Computed values

Crystal & Symmetry & Case & lab value & Functional & Remark & Result \\
\hline
orthorhombic palladium monogermanide & - & (010) plane strained biaxially by -1% & PdGe (Pnma): a = 5.8, b = 3.5 Å (powder, X-ray diffraction, on the paper's own axes) & DFT-PBEsol & - & lattice constant a 5.652 Å; lattice constant b 3.632 Å; lattice constant c 6.137 Å; density 9.440 g/cm³; mean distance to the nearest neighbour 2.478 Å; shortest distance from Pd to its first shell of neighbours 2.478 Å \\
BiCd2Br & R-3m & P = 2 GPa & - & DFT-PBE & - & lattice constant a 4.306 Å; lattice constant c 21.54 Å; density 7.399 g/cm³; mean distance to the nearest neighbour 3.035 Å; mean distance from the Cd site to its 6 nearest neighbours 3.068 Å \\
NbWSe3Te & P3m1 & (0001) plane strained biaxially by +2% & - & rev-vdW-DF2 & - & lattice constant a 3.505 Å; lattice constant c 12.99 Å; density 7.705 g/cm³; mean distance to the nearest neighbour 2.624 Å; shortest distance from W to its first shell of neighbours 2.572 Å; longest distance from W to its first shell of neighbours 2.744 Å \\
HfNbCrN3 & P3m1 & +2% uniaxial strain along [0001] & - & DFT-PBEsol & - & lattice constant a 3.076 Å; lattice constant c 7.465 Å; density 9.921 g/cm³; mean distance to the nearest neighbour 2.142 Å; shortest distance from N to its first shell of neighbours 2.059 Å; longest distance from N to its first shell of neighbours 2.228 Å \\
Mn6RuPdN2 & P4/mmm & -0.75% biaxial strain in the (001) plane & - & DFT-PBE & doubtful & lattice constant a 3.849 Å; lattice constant c 7.807 Å; density 8.113 g/cm³; mean distance to the nearest neighbour 2.084 Å; shortest distance from Mn to its first shell of neighbours 1.932 Å; longest distance from Mn to its first shell of neighbours 1.952 Å \\
PbGd2Ge2 & P4/mbm & - & - & PBE+U & - & lattice constant a 7.696 Å; lattice constant c 4.212 Å \\
NiPt2Fe & P4/mmm & uniaxially strained by -2.4% along [001] & unstrained NiPt2Fe (ferronickelplatinum, P4/mmm): a = 3.871, c = 3.635 Å, density 15.39 g/cm³ (calculated from X-ray cell) & DFT-PBE & - & lattice constant a 2.743 Å; lattice constant c 7.225 Å; density 15.42 g/cm³; mean distance to the nearest neighbour 2.648 Å; shortest distance from Ni to its first shell of neighbours 2.646 Å; longest distance from Ni to its first shell of neighbours 2.743 Å \\
ScInN2 & P-4m2 & (001) plane strained biaxially by -1% & - & DFT-PBEsol & - & lattice constant a 3.465 Å; lattice constant c 4.916 Å; density 5.284 g/cm³; mean distance to the nearest neighbour 2.106 Å; shortest distance from In to its first shell of neighbours 2.162 Å; longest distance from In to its first shell of neighbours 2.162 Å \\
PdLi2P2O7 & Imma & uniaxially strained by +0.75% along [100] & PdLi2P2O7 (Imma): a = 12.586, b = 7.495, c = 5.812 Å (powder XRD, on the paper's own axes) & DFT-PBE & - & lattice constant a 6.554 Å; lattice constant b 13.15 Å; lattice constant c 7.275 Å; density 3.116 g/cm³; mean distance to the nearest neighbour 1.656 Å; shortest distance from Li to its first shell of neighbours 1.974 Å \\
AlGa3O6 & Cm & uniaxially strained by +2% along [010] & - & DFT-PBEsol & - & lattice constant a 12.03 Å; lattice constant b 3.067 Å; lattice constant c 5.777 Å; density 5.337 g/cm³; mean distance to the nearest neighbour 1.858 Å; shortest distance from Al to its first shell of neighbours 1.864 Å \\
Mo3WS8 & - & 2D sheet, uniaxial strain of +1.5% parallel to the shortest primitive vector & - & DFT-r2SCAN & - & lattice constant a 3.231 Å; lattice constant b 10.99 Å; mean distance to the nearest neighbour 2.402 Å; height between the outermost atoms 3.100 Å; shortest distance from W to its first shell of neighbours 2.397 Å; longest distance from W to its first shell of neighbours 2.417 Å \\
LaBCO (Ba2LaCu3O7) & Pmmm & - & a = 3.923, c = 11.782 Å (La-123 structure, X-ray diffraction, on the paper's own axes) & DFT-PBEsol & - & lattice constant a 3.869 Å; lattice constant b 3.916 Å; lattice constant c 11.67 Å; density 6.726 g/cm³; mean distance to the nearest neighbour 2.100 Å \\
Al4CuNi3 & P4/mmm & uniaxially strained by +3% along [001] & - & DFT-PBEsol & - & lattice constant a 4.018 Å; lattice constant c 5.987 Å; density 5.970 g/cm³; mean distance to the nearest neighbour 2.495 Å; shortest distance from Cu to its first shell of neighbours 2.527 Å; longest distance from Cu to its first shell of neighbours 2.527 Å \\
Si7C4Ge3 & R3m & at 1 GPa & - & rev-vdW-DF2 & - & lattice constant a 3.041 Å; lattice constant c 74.26 Å; density 3.875 g/cm³; mean distance to the nearest neighbour 2.086 Å; shortest distance from Si to its first shell of neighbours 1.843 Å; longest distance from Si to its first shell of neighbours 2.735 Å \\
Ni2ScF8 & I-42m & - & - & PBE+U & - & lattice constant a 4.766 Å; lattice constant c 10.91 Å \\
Mn4Na4PAs3 & P4mm & - & - & DFT-PBEsol & - & lattice constant a 3.994 Å; lattice constant c 13.95 Å; density 4.233 g/cm³; mean distance to the nearest neighbour 2.629 Å \\
Mn2LiNaS4 & Pm & (001) plane strained biaxially by -1.5% & - & DFT-PBE & - & lattice constant a 6.510 Å; lattice constant b 3.828 Å; lattice constant c 6.905 Å; density 2.587 g/cm³; mean distance to the nearest neighbour 2.302 Å; shortest distance from Li to its first shell of neighbours 2.316 Å \\
NbTaP2 & Imm2 & uniaxially strained by +0.5% along [100] & - & DFT-PBE & - & lattice constant a 3.349 Å; lattice constant b 3.340 Å; lattice constant c 11.42 Å; density 8.727 g/cm³; mean distance to the nearest neighbour 2.539 Å; shortest distance from Nb to its first shell of neighbours 2.539 Å \\
Ba2BiNbO6 & P4/mmm & at 16 GPa & - & DFT-PBE & - & lattice constant a 4.176 Å; lattice constant c 8.310 Å; density 7.706 g/cm³; mean distance to the nearest neighbour 2.198 Å; shortest distance from Nb to its first shell of neighbours 1.899 Å; longest distance from Nb to its first shell of neighbours 2.088 Å \\
NiPt2CoSi4 & Pm & (001) plane strained biaxially by +4.5% & - & DFT-PBE & - & lattice constant a 5.560 Å; lattice constant b 3.635 Å; lattice constant c 5.654 Å; density 9.010 g/cm³; mean distance to the nearest neighbour 2.353 Å; shortest distance from Pt to its first shell of neighbours 2.450 Å \\
KLaHf2O6 & Amm2 & at 4 GPa & - & DFT-PBEsol & - & lattice constant a 8.171 Å; lattice constant b 5.702 Å; lattice constant c 5.714 Å; density 7.871 g/cm³; mean distance to the nearest neighbour 2.168 Å; shortest distance from O to its first shell of neighbours 2.018 Å \\
MoWS3Se & Cm & (100) plane strained biaxially by -3% & - & PBE+D3(BJ) & - & lattice constant a 24.81 Å; lattice constant b 3.091 Å; lattice constant c 5.354 Å; density 7.379 g/cm³; mean distance to the nearest neighbour 2.406 Å; shortest distance from W to its first shell of neighbours 2.378 Å \\
Ta2NbSi6 & C222 & - & - & DFT-PBEsol & - & lattice constant a 4.765 Å; lattice constant b 8.256 Å; lattice constant c 6.560 Å; density 8.020 g/cm³; mean distance to the nearest neighbour 2.566 Å \\
TaNbSi2 & Pmm2 & P = 2.5 GPa & - & DFT-r2SCAN & - & lattice constant a 4.625 Å; lattice constant b 7.480 Å; lattice constant c 7.118 Å; density 8.902 g/cm³; mean distance to the nearest neighbour 2.579 Å; mean distance from the Nb site to its 12 nearest neighbours 2.825 Å \\